Computed values

Within DFT (r2SCAN), ordered Sr$_{0.5}$Ca$_{0.5}$S (#123) is found to have a bulk modulus of 56 GPa.

Within r2SCAN+rVV10, a (100)-oriented Ti$_{7}$ZrBa$_{8}$O$_{24}$ surface (#107) is found to have a surface energy of 1.34 J/m2.

InThO (P4/nmm) was studied in DFT (r2SCAN), where its volume equals 22.0 Å³/atom.

a (010)-oriented Be$_{2}$ZnTe$_{3}$ surface (#9) was studied in r2SCAN+rVV10, where its surface energy equals 0.52 J/m2.

Within DFT (r2SCAN), the (11-20) surface of Nd3TiSb5 (P63/mcm) is found to have a work function of 3.59 eV.

Sn$_{3}$TiZr$_{12}$O$_{32}$ (#217) was studied in DFT (r2SCAN), where its formation energy equals -3.32 eV/atom.

Within DFT (r2SCAN), a (111)-oriented Rh$_{2}$CaB$_{2}$ surface (#70) is found to have an adsorption energy of H by r2SCAN of -0.83 eV, an adsorption energy of S by r2SCAN of -2.493 eV and an adsorption energy of H less that of S by r2SCAN of 1.66 eV.

Within hybrid DFT (HSE06), TlDyTe4 (P4/nbm) (remark: 4f levels left out) is found to have a calculated band gap of 0.51 eV.

a (120)-oriented MoNbC surface (#43) was studied in DFT (r2SCAN), where its work function equals 4.36 eV.

silver hexathiohypodiphosphate (#14) was studied in r2SCAN+rVV10, where its shear modulus equals 13 GPa and its Young's modulus equals 36 GPa.

Within HSE06+D3, SnGa$_{4}$Sb$_{2}$Se (#121) is found to have a calculated band gap of 0.81 eV.

Within DFT (r2SCAN), gallium fluoride (#12) is found to have a bulk modulus of 31 GPa. In the lab, GaF3 (R-3c) shows a bulk modulus of 28 GPa (powder, angle-dispersive X-ray diffraction up to 10 GPa).

Within r2SCAN+rVV10, Ti3O3N2 (Cmcm) is found to have a formation energy of -2.65 eV/atom.

SrCuGe3 (I4mm) was studied in DFT (r2SCAN), where its density equals 6.15 g/cm³, its energy above competing phases equals 42 meV/atom, its cohesive energy equals 3.80 eV/atom and its states at Fermi level equals 0.20 per eV per atom.

Within DFT (r2SCAN), the (311) surface of Mo3Zn3N (Fd-3m) is found to have a surface energy of 2.30 J/m2.

Within r2SCAN+rVV10, thiospinel Ir$_{2}$CuS$_{4}$ (#227) is found to have a shear modulus of 51 GPa and a Young's modulus of 135 GPa.

CaNi5 (P6/mmm) (double counting: fixed, kelvin: 600) was studied in r2SCAN+DMFT at 600 K with a fixed double counting, paramagnetic, where its paramagnet's gap by DMFT equals 0.0 eV.

ReWTi$_{2}$ (#225) was studied in DFT (r2SCAN), where its volume equals 15.4 Å³/atom.

a (10$\bar{1}$4)-oriented ordered Zr$_{0.5}$Ti$_{0.5}$N surface (#166) was studied in DFT (PBEsol), where its work function equals 2.59 eV.

Within r2SCANh, Ga$_{3}$CuAs$_{2}$Te$_{2}$ (#115) is found to have a magnetic moment of 0.00 μB/atom.

Zn$_{2}$Ca$_{2}$As$_{3}$ (#12) was studied in hybrid DFT (HSE06), where its calculated least direct gap equals 0.86 eV and its calculated band gap with spin-orbit coupling equals 0.81 eV.

Within DFT (r2SCAN), the (10-12) surface of CuScS2 (P3m1) is found to have a surface energy of 0.55 J/m2.

Within r2SCAN+rVV10, a (1$\bar{1}$1)-oriented Cd$_{8}$CuSb$_{15}$ surface (#1) is found to have a surface energy of 0.42 J/m2.

Within DFT (r2SCAN), NbO (Pm-3m) is found to have a shear modulus of 158 GPa and a Young's modulus of 394 GPa.